DFT results

According to r²SCAN, VWO5 (space group I4mm) has an average volume per atom of 16.4 A^3/atom.

At the r²SCAN level, AuPb₂Sn₂ (space group Ccc2) (biaxially strained by +1% in the (001) plane) shows an average volume per atom of 27.6 A^3/atom.

According to Tersoff (force field), wurtzite gallium(III) arsenide (space group P6₃mc) (biaxially strained by -3% in the (0001) plane) has an average volume per atom of 21.7 A^3/atom. When unstrained GaAs (F-43m) is measured, the volume is 22.59 Å³/atom (diffraction).

According to r²SCAN, Hf₅Ge₃ (space group P6₃/mcm) has an average volume per atom of 19.0 A^3/atom.